According to r²SCAN+D3(BJ), TaSnSSe3 (P3m1, No. 156) has a lowest optical-branch frequency at the BZ center (negative for an imaginary mode) of -35.43 cm-1.
According to r2SCAN meta-GGA, Mn2PtB2 (Cmmm, No. 65) has a lowest optical-branch frequency at the BZ center (negative for an imaginary mode) of 144.0 cm-1.
At the r2SCAN meta-GGA level, TaTi3Mo4 (Pmmm) (remark: doubtful) shows an electronic density of states near the Fermi level (within about 0.2 eV) of 1.489 states/eV per atom.
At the optB88-vdW level, MgMoCl6 (R-3, No. 148) shows an electronic density of states near the Fermi level (within about 0.2 eV) of 0.568 states/eV per atom, a spin polarization P close to the Fermi level of 100 % and a maximum local spin moment of 1.705 μ_B.
At the PET-MAD-S 1.6 (machine-learned potential) level, Ac4Se3STe2 (Cm) (+0.5% uniaxial strain along [010]) shows an E(ε) − E(0) of 0.232 meV atom⁻¹ and an axial stress under uniaxial loading (tensile positive) of 0.253 GPa.
According to DFT (PBEsol), YLuSi2O7 (C2, No. 5) (remark: without LO-TO splitting) has a highest phonon wavenumber at q = 0 (without LO–TO splitting) of 1062 cm-1.
According to HISS+SOC, LaSe2 (Immm) has a computed band gap of 2.16 eV. In the lab, LaSe2 (P21/c) shows a band gap of 1.06 eV (film, optical transmission).
According to DFT (PBEsol), Mg3HgZn2Te6 (P3m1) (remark: without LO-TO splitting) has a highest phonon wavenumber at q = 0 (without LO–TO splitting) of 283 cm-1.
At the HSE06 hybrid DFT level, fluorite-type PtAl2 (Fm-3m) (-2.4% uniaxial strain along [111]) shows an electronic density of states near the Fermi level (within about 0.2 eV) of 0.334 states/eV per atom, a mean Fermi speed of 11.64 10⁵ m/s, an E(ε) − E(0) of 5.888 meV atom⁻¹ and an axial stress under uniaxial loading (tensile positive) of -4.002 GPa.
At the DFT-LDA level, Pb5SeTe4 (C2/m, No. 12) (+2% biaxial strain parallel to (010)) shows a computed band gap of 0.43 eV.
At the r2SCAN meta-GGA level, CdPb3TeSSe2 (Amm2, No. 38) shows a ΔH_f of -0.58 eV per atom.
According to SCAN+rVV10, yttrium orthoniobate (Cmmm, No. 65) has a volume per atom of 13.1 A^3/atom. As measured, YNbO4 (C2/c) has a volume of 12.22 Å³/atom (diffraction).
At the DFT (PBEsol) level, Sc3In2AlN6 (P2/m) (remark: doubtful) shows a static k value of 48.5.
At the SevenNet-l3i5 (machine-learned potential) level, Nb4WCr (P4/mmm, No. 123) shows a lowest optical-branch frequency at the BZ center (negative for an imaginary mode) of 63.07 cm-1.
At the DFT (PBEsol) level, In3AlSb4 (P-43m, No. 215) (remark: without LO-TO splitting) shows a highest phonon wavenumber at q = 0 (without LO–TO splitting) of 290 cm-1.
At the PET-OMAD-S+D3(BJ) (machine-learned potential) level, HfZr2S2Se4 (P3m1, No. 156) shows a B_0 of 46 GPa.
At the DFT (PBEsol) level, Mg4IrRhGe2 (P-6m2, No. 187) shows a lowest optical-branch frequency at the BZ center (negative for an imaginary mode) of 81.73 cm-1, an ab-plane electron-phonon resistivity at 300 K of 8.396 μΩ cm, an EPC constant λ of 0.256 and an electron mean free path λ (300 K) of 13.74 nm.
At the r2SCAN meta-GGA level, Cu2NiPt (P4/mmm, No. 123) (remark: doubtful: the average over energy may be far from the value at the Fermi level itself, and can even change the other way) shows an electronic density of states near the Fermi level (within about 0.2 eV) of 1.046 states/eV per atom.
At the BEEF-vdW level, TiRh5 (Cmmm, No. 65) shows a volume per atom of 14.4 A^3/atom.
At the r²SCAN0 level, In2AlAs2Sb (I-4m2, No. 119) (under 1.5 GPa pressure) shows a computed band gap of 1.75 eV.
At the r²SCAN+D3(BJ)-ATM level, NaCa2AgBr6 (R3, No. 146) (remark: doubtful: it includes the strain energy of another functional's geometry) shows a ΔH_f of -1.99 eV per atom.
According to HSE06 hybrid DFT, Ba2H2O2ClBr (P3m1, No. 156) (remark: without LO-TO splitting) has a highest phonon wavenumber at q = 0 (without LO–TO splitting) of 3819 cm-1.
At the DFT (PBEsol) level, RuAl7 (Fmmm, No. 69) (remark: doubtful: the average over energy may be far from the value at the Fermi level itself, and can even change the other way) shows an electronic density of states near the Fermi level (within about 0.2 eV) of 0.380 states/eV per atom.
At the HSE06+D3(BJ) level, As4Se4I3Br (Cm, No. 8) shows a CBM effective mass of 0.22 m_0.
According to DD-RSH-CAM, Be2PN3 (Cmc21, No. 36) (under 10 GPa pressure) has a computed smallest valence-to-conduction band gap at the same k-point of 7.565 eV.
According to DFT (PBEsol), Sr4S3Se (Pm-3m, No. 221) has a ΔH_f of -2.17 eV per atom.
According to DFT (PBEsol), LiHg2AlSe4 (I-4, No. 82) has a c13 of 36.96 GPa, a c33 of 57.39 GPa, a c44 of 20.06 GPa, a VRH Poisson's ratio of 0.341, a longitudinal sound velocity v_l (polycrystalline) of 3.258 km s⁻¹ and a transverse sound velocity v_t of the polycrystalline aggregate of 1.599 km s⁻¹.
According to BEEF-vdW, Pt2SSe2Te (P3m1) has a volume per atom of 24.4 A^3/atom.
According to PET-MAD-S 1.6 (machine-learned potential), Rb2ZnH4 (I4/mmm, No. 139) has a B_0 of 20 GPa.
According to DFT (PBEsol), Nb4W3Mo2 (P-3m1, No. 164) has a c33 of 353.1 GPa, a c44 of 117.3 GPa, a VRH Poisson's ratio of 0.323, a longitudinal sound velocity v_l (polycrystalline) of 5.495 km s⁻¹, a transverse sound velocity v_t of the polycrystalline aggregate of 2.809 km s⁻¹ and a Debye temperature Θ_D from the average sound velocity of 369.3 K.
According to HSE06 hybrid DFT, Ti3GaC (Cmcm, No. 63) has an electronic density of states near the Fermi level (within about 0.4 eV) of 0.456 states/eV per atom.
At the HSE06 hybrid DFT level, ScAl5N6 (P3m1, No. 156) (+3% biaxial strain parallel to (0001)) shows a computed band gap of 4.18 eV.